Calculated properties

| compound | symmetry | functional | result | expt. |
|---|---|---|---|---|
| AgPbPuO5 | C2/c | HSE | calculated band gap 2.04 eV | - |
| Na2BaUF8 | P1 | r2SCAN+U | absolute local spin moment on U including SOC 1.60 Bohr magnetons; total spin magnetization with SOC 1.89 μB per formula unit | - |
| Zn3MnFe8O16 | P-4m2 | r2SCAN+U | effective mass of conduction electrons within the a–b plane 1.7 m₀ | - |
| Ca6P3N | R-3 | r2SCAN+rVV10 | stiffness coefficient c15 5.7 GPa | - |
| Mg3VAu12 | P4/mmm | r²SCAN | absolute local spin moment on V including SOC 2.70 Bohr magnetons | - |
| TiNiSi-type TbPdAl | - | r²SCAN | K_0 104 GPa | - |
| pyrochlore Lu2Ge2O7 | - | r²SCAN | K_0 226 GPa | - |
| K3Ag2MgF9 | P4/mmm | r²SCAN | mean Bader atomic volume of potassium 19.6 Å^3; mean Bader atomic volume of silver 13.8 Å^3; mean Bader atomic volume of magnesium 4.7 Å^3; mean Bader atomic volume of fluorine 15.0 Å^3 | - |
| NaMgHSe | R-3m | r²SCAN | calculated smallest valence-to-conduction band separation at the same k-point 3.92 eV | - |
| LaPd8In2 | C2/m | r²SCAN | Fermi-level DOS projected onto La 5d orbitals (per eV per La atom) 0.47; Fermi-level DOS projected onto La 4f orbitals (per eV per La atom) 0.028; Fermi-level DOS projected onto Pd 4d orbitals (per eV per Pd atom) 0.23; Fermi-level DOS projected onto In 5s orbitals (per eV per In atom) 0.11; Fermi-level DOS projected onto In 5p orbitals (per eV per In atom) 0.38 | - |
| Nb5AlSb2 | I4/mcm | r²SCAN | ω_p 3.01 eV; rms electron group velocity at E_F 3.80 ×10⁵ m/s; electrical resistivity times electron MFP 22.3 ×10⁻¹⁶ Ω m²; minimum plasma energy ħω_p 2.78 eV; ħω_p (max) 3.41 eV; product of resistivity and electron mean free path along the most favourable axis 18.2 ×10⁻¹⁶ Ω m² | - |
| CaCO3·6H2O | C2/c | r2SCAN+rVV10 shifted to the HSE06 gap | refractive index for 589 nm light polarised at an angle of 36° to the a-axis 1.48; index of refraction along b at a wavelength of 589 nm 1.56; n(589 nm) at 15° from c 1.58 | refractive index = 1.46 (monoclinic, at 589 nm, least principal value) |
| NbWPt6 | P-6m2 | r²SCAN | heat of formation -0.47 eV/atom | - |
| Sr2IrN | P4/mmm | r2SCAN+rVV10 | width of the hyperbolic frequency range 0.00 eV; interband ε_2 averaged over 800–2500 nm 12 | - |
| La8As4PSe3 | R-3m | r2SCAN+rVV10 | maximum ρλ over the transport axes 23.7 ×10⁻¹⁶ Ω m² | - |
| LiLa4AuO8 | Cmmm | r²SCAN | hole effective mass along c 2.9 m₀; hole eff. mass (a direction) 3.0 m₀ | - |
| K2Ca2OsO6 | C2/m | r²SCAN | heat of formation -2.12 eV/atom | - |
| MnTaTe4 | P-3m1 | r2SCAN+rVV10 | net spin moment 0.55 Bohr magnetons per atom | - |
| CeNiBiH2 | P63/mmc | r²SCAN | nearest-neighbour Ni–H distance 1.58 Å; nearest-neighbour Ni–Bi distance 2.57 Å; nearest-neighbour Ce–H distance 2.65 Å | - |
| CuSeO3 | Pbca | HSE | maximum absolute local magnetic moment on Cu (atomic-sphere integration) 0.76 Bohr magnetons | CuSeO3 (P21/c): ordered moment = 0.73 μB (for Cu, the larger of two copper sites' moments, at 1.5 K, by neutron diffraction, on a powder and a single crystal) |
| MgPt5Zn2 | I4/mmm | r²SCAN | interband ε_2 averaged over 800–2500 nm 54 | - |
| La2AlGe2 | C2/m | r²SCAN | real part of the dielectric function at 633 nm 5.9; absorptive part ε_2 of the complex permittivity for 633 nm light 19 | - |
| elpasolite Cs2LiYCl6 | - | r2SCAN+rVV10 | mean Bader atomic volume of cesium 36.2 Å^3; mean Bader atomic volume of lithium 3.7 Å^3; mean Bader atomic volume of yttrium 13.6 Å^3; mean Bader atomic volume of chlorine 31.7 Å^3 | - |
| C13H14Br2 | P-1 | r2SCAN+rVV10 | modulus of rigidity 4.6 GPa; modulus of elasticity 11.8 GPa; Poisson's ratio ν 0.28; theoretical density 1.81 g/cm³; B 8.7 GPa; universal anisotropy index A^U 3.7 | - |
| AcPuN2Br | P21/m | r²SCAN | energy separation to the next valence band of the same spin 0.00 eV | - |
| Sr3Cu2 | R-3 | r²SCAN | ω_p 2.28 eV; rms electron group velocity at E_F 3.33 ×10⁵ m/s; electrical resistivity times electron MFP 33.5 ×10⁻¹⁶ Ω m²; minimum plasma energy ħω_p 2.15 eV; ħω_p (max) 2.54 eV; product of resistivity and electron mean free path along the most favourable axis 28.7 ×10⁻¹⁶ Ω m² | - |
| KNaTe | Pnma | r2SCAN+rVV10 | splitting of the top two valence bands 0.00 eV | - |
| Ca2Rh3Ir | P63/mmc | r²SCAN | calculated band gap with SOC 0.00 eV | - |
| Cr2CoPd9 | P4/mmm | r²SCAN | volume scaling exponent of the magnetic moment 0.49; B 170 GPa | - |
| KLiMnS2 | I-4m2 | r²SCAN | average Bader charge of K 0.84 e; average Bader charge of Li 0.87 e; average Bader charge of Mn 1.10 e; average Bader charge of S -1.40 e | - |
| ordered Ga0.25Al0.75As | P-43m | r²SCAN | arsenic electric field gradient (EFG) asymmetry parameter 0.00; magnitude of the As quadrupole coupling constant 37.9 MHz; frequency of the uppermost As NQR line 19.0 MHz | - |
| Ba2YTe3 | C2/m | r2SCAN+rVV10 | tellurium 5p band centre (filled states only, Fermi level at zero) -3.70 eV | - |